Simulation summary

rhombohedral BiV₃Sb in R-3m (+0.5% equibiaxial strain in (0001)) was studied in DFT (r2SCAN), where its lattice parameter a equals 5.643 Å, its length of lattice vector c equals 19.99 Å, its mass density equals 8.738 g cm⁻³, its average nearest-neighbor distance equals 2.687 Å, its minimum first-shell coordination distance d_min of Sb equals 2.752 Å and its longest Sb–X distance (X = first-shell neighbor) equals 2.787 Å.
Li3BiO4 in Pmn21 was studied in BLYP, where its E_form equals -1.60 eV atom⁻¹.
Within DFT (PBE), tetragonal ordered InP₀.₅As₀.₅ in P-4m2 (remark: doubtful) is found to have an elastic stiffness c44 of 33.79 GPa, a Poisson's ratio ν_H in the Hill approximation of 0.297, a Vickers hardness predicted by an empirical model of 3.803 GPa, an isotropic aggregate V_P of 4.188 km/s, a speed of sound (shear waves, polycrystal) of 2.250 km/s and a Θ_D (elastic) of 246.3 K.
Nb₂CS MAX phase was studied in DFT (r2SCAN), where its calculated electronic band gap equals 0.00 eV. Experiment gives it a band gap of 0 eV (a metal, no gap).
Within optB86b-vdW+U, HgSnS2 in R3m is found to have a calculated electronic band gap of 0.60 eV.
Within DFT (PBEsol), rhombohedral AlGa₃Zn₂O₈ in R-3m is found to have a m_h* (harmonic average over directions) of 1.891 m_0.
Within DFT-LDA, tetragonal ZrGeO₄ in P-4m2 is found to have an electron effective mass m* of 0.27 m_0.
Within DFT (PBEsol), zinc-blende NbN is found to have a D(E) averaged from about 0.2 eV below to about 0.2 eV above E_F of 0.673 states/eV per atom, an average electron speed at the Fermi level of 3.739 10⁵ m/s and a total energy with respect to the NaCl-type structure of 332.8 meV per atom.
Within PBE+D3(BJ), WTiSSe3 in P3m1 (-3% biaxial strain in the (0001) plane) is found to have an average volume per atom of 18.8 Å³ per atom.
monoclinic ordered Ta₀.₅Nb₀.₅N in C2/m (+3% equibiaxial strain in (001)) was studied in DFT (PBEsol), where its D(E) averaged from about 0.2 eV below to about 0.2 eV above E_F equals 0.193 states/eV per atom, its E(ε) − E(0) equals 37.54 meV per atom and its direction-averaged in-plane stress σ_ip (positive for tension) equals 18.62 GPa.
sinoite (Si₂N₂O) (uniaxial strain ε = +2.4% along [100]) was studied in DFT-LDA, where its electron effective mass m* equals 0.48 m_0.
InScN2 in P3m1 (at 3 GPa) was studied in hybrid DFT (HSE06), where its calculated electronic band gap equals 2.61 eV.
rhombohedral Ni₃TeO₆ in R3 (-1% equibiaxial strain in (0001)) was studied in SCAN, where its largest local spin magnetic moment μ_spin equals 1.676 Bohr magnetons. When unstrained Ni3TeO6 (R3) is measured, the ordered moment is 2.03 μB (for Ni, neutron powder diffraction).
Within PET-OMat-S (machine-learned potential), rhombohedral InGa₂N₃ in R3 (uniaxial strain ε = +0.8% along [0001]) is found to have an E(ε) − E(0) of 0.667 meV per atom and a σ (uniaxial, tension positive) of 2.076 GPa.
A two-dimensional structure of GaAgSSe was studied in PBE+D4 (remark: doubtful), where its workfunction equals 5.37 eV.
cubic HfMg₄N₄ in P-43m was studied in PET-OMAD-S (machine-learned potential), where its E_form equals -0.84 eV atom⁻¹.
A sheet of HfSeTe (+3% biaxial strain in its plane) was studied in RPBE, where its EA equals 4.53 eV.
Within GFN1-xTB (tight binding), hexagonal B₆N₅P in P-62m is found to have a minimum optical phonon frequency ω_min at the Γ point (imaginary modes negative) of -231.0 cm^-1.
Within DFT-LDA, 4H-Ge in P63/mmc (+2.25% biaxial strain in the (0001) plane, other dimensions held) is found to have an E(ε) − E(0) of 11.78 meV per atom and a direction-averaged in-plane stress σ_ip (positive for tension) of 3.504 GPa.
Within optB88-vdW, tetragonal Hf₂ZrSr₃O₉ in P4/mmm (biaxially strained by +3% in the (001) plane, cell otherwise fixed) is found to have a calculated lowest direct band-gap energy E_dir of 3.600 eV.
Within MACE-MPA-0 (machine-learned potential), chalcopyrite GaCuSe₂ (+3% equibiaxial strain in (001)) is found to have an E(ε) − E(0) of 8.165 meV per atom and a direction-averaged in-plane stress σ_ip (positive for tension) of 1.855 GPa.
trigonal SnAl₅Gd₃O₁₄ in P321 was studied in PBE+U, where its average volume per atom equals 12.3 Å³ per atom.
Within PBE0@PBE, PbFCl-type CaFCl (biaxially strained by +3.6% in the (100) plane, cell otherwise fixed) is found to have a calculated electronic band gap of 7.83 eV.
Within DFT (r2SCAN), tetragonal Hf₂SrBaO₆ in P4/mmm (-3% equibiaxial strain in (001)) is found to have a calculated electronic band gap of 4.19 eV.
Within DFT-LDA, hexagonal Al₂Ru₃ in P-6m2 is found to have an average volume per atom of 15.0 Å³ per atom.
melonite (NiTe₂) (-2% equibiaxial strain in (0001)) was studied in PBE+D3(BJ), where its minimum optical phonon frequency ω_min at the Γ point (imaginary modes negative) equals 92.32 cm^-1.
Within DFT (PBEsol), NbCoCu in Imma is found to have an average volume per atom of 12.8 Å³ per atom.
trigonal ordered Ge₀.₇₅Si₀.₂₅ in P3m1 (+2.4% equibiaxial strain in (0001)) was studied in MACE-MPA-0 (machine-learned potential), where its average volume per atom equals 23.6 Å³ per atom.
Within DFT (PBEsol), Hf2Zr3TiN6 in Cm (+1% biaxial strain in the (001) plane) is found to have a lattice parameter a of 10.63 Å, a lattice constant b of 3.200 Å, a length of lattice vector c of 8.968 Å, a mass density of 9.225 g cm⁻³, an average nearest-neighbor distance of 2.215 Å and a minimum first-shell coordination distance d_min of N of 2.184 Å.
Within GW (G₀W₀@PBE), ZnTe is found to have a calculated lowest direct band-gap energy E_dir of 2.285 eV. Measurements on ZnTe (F-43m) find a band gap of 2.26 eV (cubic, 300 K).
tetragonal Cs₃HI₂ in P4/mmm was studied in PET-OMat-S+D3(BJ) (machine-learned potential) (remark: without LO-TO splitting), where its highest optical phonon frequency at Γ equals 494 cm^-1.
Within DFT-LDA, orthorhombic MnCrSb₂ in Pnnm is found to have a D(E) averaged from about 0.2 eV below to about 0.2 eV above E_F of 0.661 states/eV per atom, an electron spin polarization in an energy window around E_F of -15.79 % and a largest local spin magnetic moment μ_spin of 2.648 Bohr magnetons.